{"formula": "Ga2InN2As", "sg": "Imm2", "case": "-1.5% (001) biaxial strain", "xc": "PBEsol", "remark": "without LO-TO splitting", "highest-frequency Γ mode without LO–TO splitting [cm⁻¹]": 544}
{"formula": "SiGeO4", "sg": "P1", "xc": "PBEsol", "remark": "without LO-TO splitting", "highest-frequency Γ mode without LO–TO splitting [cm⁻¹]": 1086}
{"formula": "rock salt InN", "case": "under uniaxial strain of +0.5% in the [111] direction", "xc": "LDA", "remark": "without LO-TO splitting", "highest-frequency Γ mode without LO–TO splitting [cm⁻¹]": 288, "measured": "InN (F-43m): highest zone-centre phonon 457 cm⁻¹ (film, Raman scattering)"}
{"formula": "PbC2Si5", "sg": "Cm", "xc": "r2SCAN", "remark": "without LO-TO splitting", "highest-frequency Γ mode without LO–TO splitting [cm⁻¹]": 816}
{"formula": "Sn4MgSe5", "sg": "R-3m", "xc": "PBEsol", "remark": "without LO-TO splitting", "highest-frequency Γ mode without LO–TO splitting [cm⁻¹]": 227}
{"formula": "BaAlSb2O8", "sg": "P-3m1", "xc": "LDA", "remark": "without LO-TO splitting", "highest-frequency Γ mode without LO–TO splitting [cm⁻¹]": 866}
{"formula": "ReRbCl6", "sg": "R-3", "case": "+1% biaxial strain in (10-10), no Poisson relaxation", "xc": "SevenNet-0 (machine-learned potential)", "remark": "without LO-TO splitting", "highest-frequency Γ mode without LO–TO splitting [cm⁻¹]": 328}
{"formula": "AgCu", "sg": "P6/mmm", "xc": "HSE06", "remark": "without LO-TO splitting", "highest-frequency Γ mode without LO–TO splitting [cm⁻¹]": 230}
{"formula": "Al3NiIr2Ti3", "sg": "P-62m", "xc": "optB88-vdW", "remark": "without LO-TO splitting", "highest-frequency Γ mode without LO–TO splitting [cm⁻¹]": 361}
{"formula": "Sc2CH2", "sg": "P-3m1", "xc": "rVV10", "remark": "without LO-TO splitting", "highest-frequency Γ mode without LO–TO splitting [cm⁻¹]": 1148}
{"formula": "SnIn2Te", "sg": "I-42d", "xc": "SevenNet-0 (machine-learned potential)", "remark": "without LO-TO splitting", "highest-frequency Γ mode without LO–TO splitting [cm⁻¹]": 173}
{"formula": "FrLi3S2", "sg": "P-3m1", "case": "+1% biaxial strain in the (10-10) plane", "xc": "r2SCAN", "remark": "without LO-TO splitting", "highest-frequency Γ mode without LO–TO splitting [cm⁻¹]": 664}